According to DFT-HSE06, a sheet of Mo2SeTe3 (uniaxially strained in-plane by -0.5%, normal to a shortest lattice vector) has a calculated E_gap of 1.8 eV.

At the r2SCAN+rVV10 level, trigonal PbGe2C (space group P3m1) shows a calculated E_gap of 0.0 eV.

According to PET-MAD-S 1.6 (machine-learned potential), rhombohedral InF3 (space group R-3c) (relaxed from the R32 structure) has a formation energy of -2.8 eV atom⁻¹. Measurements on InF3 (R-3c) find a formation enthalpy of -1189.9 kJ/mol, or -3.0831 eV/atom (298 K).

According to rigid-ion Morse (force field), tetragonal TiZrCaSrO6 (space group I-4) (-2% uniaxial deformation along [100]) has a cell volume per atom of 13 Å^3/atom.

According to DFT-PBEsol, cubic Na3SbS4 (space group I-43m) (+1% uniaxial deformation along [111]) has a static dielectric constant of 13.

At the PET-OMat-S (machine-learned potential) level, tetragonal NaRbO (space group P4/nmm) (at 1.5 GPa) shows a cell volume per atom of 22 Å^3/atom.

At the MACE-MPA-0 (machine-learned potential) level, trigonal HgCdSSe (space group P3m1) shows a C44 of 11.59 GPa, a Poisson's ratio νH in the Hill approximation of 0.357, a longitudinal sound velocity vl (polycrystalline) of 3.168 km/s, an isotropic aggregate VS of 1.496 km/s and a θD from elastic constants of 163.8 K.

According to DFT-PBE, tetragonal Tl2Sc3La3C2 (space group P-4m2) (+1.5% isotropic strain within the (001) plane) has a calculated E_gap of 0.0 eV.

At the DFT-PBEsol level, Co2Si (space group Pnma) shows a cell volume per atom of 10 Å^3/atom. Experiment gives it a volume of 10.89 Å³/atom (diffraction).

According to DFT-PBEsol, orthorhombic NiPdCoFe (space group Pmmm) has a softest optical mode frequency at q = 0 (negative if unstable) of 133.0 cm^-1.

At the DFT-HSE06 level, tetragonal SnTi2Pb3O9 (space group P4mm) (under biaxial strain of -2.4% in the (001) plane, other dimensions fixed) shows a calculated minimum direct energy gap of 3.443 eV.

At the AM05 level, WC-type NbN shows a cell volume per atom of 11 Å^3/atom. When NbN (P-6m2) is measured, the volume is 10.44 Å³/atom (diffraction).

According to SevenNet-l3i5 (machine-learned potential), tetragonal BiAuO2 (space group P4mm) (remark: doubtful: it relaxed to a cell whose proportions differ from the given one's by over 8%) has a softest optical mode frequency at q = 0 (negative if unstable) of 46.17 cm^-1.

At the MACE-MPA-0 (machine-learned potential) level, PdGeO2 (space group R-3m) (-2.4% biaxial strain in the (0001) plane) shows an elastic strain energy of 7.023 meV atom⁻¹ and an avg. in-plane stress (+ = tension) of -3.929 GPa.

According to AM05, rhombohedral Sn2Au3Pd3 (space group R-3m) has an electronic density of states near the Fermi level (within about 0.2 eV) of 0.374 states/eV per atom.

At the DFT-PBEsol level, GaN (same cell size and shape as AlN) shows a static dielectric constant of 9. Experimentally, unstrained GaN (P63mc) has a static permittivity of 9 (300 K).

At the DFT-r2SCAN level, tetragonal V4NbSi3 (space group I4/mcm) (+3.6% isotropic strain within the (001) plane) shows a unit-cell edge length a of 9.839 Å, a c-axis length of 4.717 Å, a crystal density of 5.541 g/cm3, a mean distance to the closest neighbouring atom of 2.504 Å, a minimum first-shell coordination distance d_min of V of 2.552 Å and a longest V bond length in the first coordination shell of 3.200 Å.

According to PBE+D3(BJ), rhombohedral Al2PAs (space group R3m) (remark: doubtful: it includes the strain energy of another functional's geometry) has a total energy with respect to the Cm structure of 1.29 meV atom⁻¹.

At the DFT-PBE level, WC-type TaN (+1.2% uniaxial deformation along [0001]) (remark: without LO-TO splitting) shows a highest Γ-point phonon frequency of 510 cm^-1.

At the DFT-r2SCAN level, tetragonal ZrRu2PbO6 (space group P4/mmm) (remark: doubtful) shows an electronic DOS g(EF) of 0.392 states/eV per atom.

According to DFT-PBEsol, CSi2O6 (space group C222) (remark: without LO-TO splitting) has a highest Γ-point phonon frequency of 1263 cm^-1.

At the PW91 level, cubic ZrO2 (space group Fm-3m) (remark: doubtful: it includes the strain energy of another functional's geometry) shows a total energy with respect to the Pca21 structure of 44.30 meV atom⁻¹.

At the DFT (LDA) level, cubic Mo3Te (space group Fm-3m) shows an electronic density of states near the Fermi level (within about 0.2 eV) of 1.353 states/eV per atom.

At the MACE-MPA-0 (machine-learned potential) level, MgCl2 (space group P42/mnm) (+1% biaxial strain in the (001) plane) shows an elastic strain energy of 0.705 meV atom⁻¹ and an avg. in-plane stress (+ = tension) of 0.487 GPa.

According to DFT-PBE, orthorhombic AlCsSeTe (space group Fmmm) has an orientationally averaged effective hole mass (harmonic average) of 0.591 mₑ.

At the DFT-PBE level, TaMo (space group Cmmm) (+1.6% biaxial strain in the (001) plane, other dimensions held) shows an electronic density of states near the Fermi level (within about 0.2 eV) of 0.759 states/eV per atom, a ⟨vF⟩ of 6.288 10⁵ m/s, an elastic strain energy of 12.60 meV atom⁻¹ and an avg. in-plane stress (+ = tension) of 7.132 GPa.

According to PET-OMat-S (machine-learned potential), a sheet of Cr3InO4Cl4 (both in-plane lattice constants changed by -0.75%) has an elastic strain energy of 1.188 meV atom⁻¹ and a mean normal membrane stress (tension positive) of -1.159 N/m.

According to PET-OMAD-S (machine-learned potential), tetragonal WAs2 (space group I4/mmm) has a C11 of 120.5 GPa, a C12 of 50.91 GPa, a C13 of 13.34 GPa, a C33 of 41.16 GPa and a C44 of -2.18 GPa.

At the SevenNet-l3i5 (machine-learned potential) level, monoclinic W3V2C2N3 (space group Pm) shows a softest optical mode frequency at q = 0 (negative if unstable) of 86.09 cm^-1.

At the DFT-HSE06 level, a sheet of PtTaVS6 shows a magnetic moment of 0.2 Bohr magnetons per atom.

According to DFT-PBEsol, monoclinic PtTa3Si4 (space group Pm) (+2% isotropic strain within the (001) plane) has a cell volume per atom of 15 Å^3/atom.

At the PET-MAD-S 1.6+D3(BJ) (machine-learned potential) level, AgNO2 (space group Imm2) (-1.2% uniaxial strain along [100]) (remark: without LO-TO splitting) shows a highest Γ-point phonon frequency of 1291 cm^-1.